Calculated properties

DFT-PBEsol gives RuCo5 (space group Amm2) (+3% biaxial strain in the (100) plane) a lattice parameter a of 3.920 Å, a lattice parameter b of 2.584 Å, a cell parameter along the c axis of 13.35 Å, a density of 9.721 g/cc, an avg. NN distance rNN of 2.452 Å and a shortest Co–neighbor distance in the first coordination shell of 2.440 Å. PET-OMat-S (machine-learned potential) predicts that tetragonal AgCuAl2 (space group #99) (under uniaxial strain of +1.5% in the [100] direction) has an E(ε) − E(0) of 1.072 meV/atom and a stress along the uniaxial loading direction (positive for tension) of 1.398 GPa. PBE+D3(BJ) gives monoclinic ordered SbAsSe1.5Te1.5 (space group #6) (under uniaxial strain of -2.4% in the [100] direction) a volume per atom of 27.5 Å3/atom. MACE-MPA-0 (machine-learned potential) gives tetragonal GeO2 (space group #137) (remark: doubtful: it includes the strain energy of another functional's geometry) a formation energy of -1.63 eV per atom. As measured, GeO2 (amorphous) has a formation enthalpy of -128.3 kcal/mol (298 K, glass). MACE-MPA-0 (machine-learned potential) gives monoclinic ordered PdNiGe0.5Si1.5 (space group #6) ((001) biaxial strain, ε = +0.75%) an E(ε) − E(0) of 0.914 meV/atom and an average in-plane stress (tensile positive) of 1.384 GPa. MEAM (force field) gives orthorhombic TiAl2 (space group #65) (under uniaxial strain of -2.4% in the [100] direction) a volume per atom of 16.4 Å3/atom. In experiments on unstrained TiAl2 (Cmmm), the volume is 16.09 Å³/atom (diffraction). PBE+SOC predicts that Si2CGe (space group R3m) (remark: doubtful: it includes the strain energy of another functional's geometry) has a formation energy of 0.37 eV per atom. DFT-PBEsol predicts that ZrSi2C3 (space group P63mc) has an electron effective mass m* of 0.48 m0. DFT-PBEsol predicts that orthorhombic PtNiSi2 (space group #31) (+2% [100] uniaxial strain, lateral dimensions fixed) has a computed energy band gap of 0.00 eV. MACE-MPA-0 (machine-learned potential) gives LiAlS2 (space group P3m1) a Voigt–Reuss–Hill shear modulus of 18.42 GPa, a VRH-averaged elastic modulus E of 48.42 GPa, a C11 of 84.31 GPa, a C12 of 38.10 GPa, a C13 of 21.65 GPa and a C33 of 66.40 GPa. GFN1-xTB (tight binding) predicts that monoclinic ordered WS1.25Se0.75 (space group #8) (under uniaxial strain of -1% in the [001] direction) has an orientationally averaged effective hole mass (harmonic average) of 1.292 m0. PET-OMat-S (machine-learned potential) predicts that rhombohedral Pb2Cd2SnTe5 (space group #160) ((0001) biaxial strain, ε = -0.75%) has an E(ε) − E(0) of 0.583 meV/atom and an average in-plane stress (tensile positive) of -0.393 GPa. LAK predicts that L12 Pd3Fe has a N(E) within ~0.2 eV of EF of 0.517 states/eV per atom, an average Fermi velocity of 4.227 10⁵ m/s, a spin polarisation of the electronic states near the Fermi level of -52.71 % and a maximum local spin moment of 3.588 Bohr magnetons. Experiment gives it an ordered moment of 2.73 μB (Cu3Au type, for Fe, 300 K, neutron diffraction and magnetization). SevenNet-0 (machine-learned potential) predicts that orthorhombic Cu2FeSn (space group #38) (remark: without LO-TO splitting) has a highest phonon wavenumber at q = 0 (without LO–TO splitting) of 219 1/cm. DFT-PBEsol gives rhombohedral ordered KCl0.5Br0.5 (space group #166) a lowest zone-center optical phonon frequency (negative if imaginary) of 84.94 1/cm, an average ε∞ of 2.508, a n∞ (orientational average) of 1.584 and a double refraction (ne − no) of -0.003. DFT-PBE predicts that orthorhombic TaNbSe5 (space group #31) has a formation energy of -0.48 eV per atom. DFT-PBEsol predicts that monoclinic ordered Ta1.5Nb0.5O5 (space group #8) ((100) biaxial strain, ε = +0.75%) has a volume per atom of 13.9 Å3/atom. DFT-r2SCAN gives spinel CoFe2O4 a volume per atom of 10.8 Å3/atom. MACE-MPA-0 (machine-learned potential) predicts that PtSi (space group P213) has a formation energy of -0.46 eV per atom. As measured, PtSi (Pnma) has a formation enthalpy of -120 kJ/mol (298.15 K). DFT-PBEsol gives trigonal HfSi2CGe2 (space group #156) a volume per atom of 16.1 Å3/atom. CHGNet 0.3.0 (machine-learned potential) gives rhombohedral Fe3Au3O8 (space group #155) ((0001) biaxial strain, ε = -3%) an E(ε) − E(0) of 5.820 meV/atom and an average in-plane stress (tensile positive) of -2.080 GPa. revPBE predicts that B2 CuZr ((111) biaxial strain, ε = +1.5%) has a computed energy band gap of 0.00 eV. B3LYP predicts that rhombohedral BaTiO3 (space group #160) (under 15 GPa pressure) has a computed energy band gap of 3.64 eV. When BaTiO3 (P4mm) at ambient pressure is measured, the band gap is 3.2 eV. DFT-PBE gives rhombohedral Fe5CuSe6 (space group #148) ((0001) biaxial strain, ε = +1.5%) an out-of-plane strain ε⊥ for the (0001) orientation of -0.713 %.